Comparing methods with experiment: volume

NiCoP4O12 (C2/c): calculated: r2SCAN+U 11.74 Å³/atom | expt.: 11.67 Å³/atom (diffraction)
SrAl2H2 (P-3m1): calculated: PBEsol 15.97 Å³/atom; LDA 15.38 Å³/atom; r2SCAN 16.88 Å³/atom; r2SCAN+rVV10 16.67 Å³/atom; HSE06 16.69 Å³/atom | expt.: 16.75 Å³/atom (diffraction)
KPrTe2 (R-3m): calculated: PBEsol 36.32 Å³/atom; r2SCAN 38.3 Å³/atom; PBE 38.72 Å³/atom; PET-OMat-S (machine-learned potential) 38.77 Å³/atom; r2SCAN+rVV10 37.42 Å³/atom | expt.: 37.21 Å³/atom (diffraction)
C13H17Cl2N5O2Pt (P-1): calculated: rVV10 10.46 Å³/atom; r2SCAN+rVV10 10.28 Å³/atom | expt.: 11.02 Å³/atom (301 K, diffraction)